Calculated properties

1. Al2 N5 Sc2 Y1 (space group R3m), at 1.5 GPa: DFT-LDA theoretical band-gap energy 0.23 eV
2. O5 Pb2 S1 (space group C2/m), -2% uniaxial strain along [010]: GGA-PBE atomic volume 16.5 A^3/atom [measured: unstrained O5 Pb2 S1 (C2/m): volume = 15.39 Å³/atom (diffraction)]
3. Ge2 Mn1 Nb1 (space group P2_1): GGA-PBEsol mean first-shell distance at the Ge site 2.808 angstrom
4. Ba1 Se3 (space group P-42_1m): GGA-PBEsol (remark: without LO-TO splitting) top zone-centre optical mode 243 cm^-1
5. Al2 As3 Ga2 P1 (space group Cm): PBE+D3(BJ) ΔE_f -0.40 eV per atom
6. Ti4V3Mn5 (space group Amm2): GGA-PBE lattice parameter a 7.884 angstrom, lattice parameter b 4.856 angstrom, c 8.433 angstrom
7. Co2 Ni1 Pd3 Si3 (space group Pm), on the lattice of Pd3Pt2NiSi3: GGA-PBEsol net magnetization 0.16 μ_B/atom
8. Si4 Ti1 Zr1 (space group F222), +1.6% biaxial strain in the (001) plane: DFT-LDA (remark: doubtful) strain energy 7.704 meV per atom
9. Cs2CdPbBr6 (space group Fm-3m), +2% biaxial strain in the (001) plane: PBE+D3(BJ) atomic volume 39.0 A^3/atom
10. Zr2HF (space group P-4m2): r²SCAN density of states within about 0.2 eV of the Fermi energy 0.460 states/eV per atom, mean Fermi speed 3.500 10⁵ m/s
11. Cd1 Mo1 O6 Te1 (space group P-42_1m), -1.2% biaxial strain in the (001) plane: HSE06@PBE theoretical smallest direct gap 4.586 eV [measured: unstrained Cd1 Mo1 O6 Te1 (tetragonal, P-421m): band gap = 3.59 eV]
12. Mg1 O3 Zn2 (space group Imm2), -1.6% biaxial strain in the (001) plane: rigid-ion Morse (force field) atomic volume 11.7 A^3/atom
13. Ga1 In1 Mg1 O4 (space group R3m), +1.5% biaxial strain in the (0001) plane: r²SCAN theoretical smallest direct gap 2.730 eV
14. half-Heusler CoMnSb: GGA-PBE density of states within about 0.2 eV of the Fermi energy 0.535 states/eV per atom, mean Fermi speed 3.516 10⁵ m/s, DOS spin polarization near E_F 94.88 %, highest spin magnetic moment among all atomic sites 3.256 μ_B
15. Al3 Ga5 N8 (space group Cm): HSE06@PBE theoretical band-gap energy 3.99 eV
16. NiO (space group Cmc21): GGA-PBE calculated density 5.686 g/cm³, average distance from each atom to its closest neighbor 1.919 angstrom, lattice parameter a 3.100 angstrom, lattice parameter b 5.240 angstrom, c 5.372 angstrom, avg. NN distance at the Ni site (4 neighbors) 1.937 angstrom [measured: NiO (Fm-3m): density = 6.72 g/cm³ (298 K)]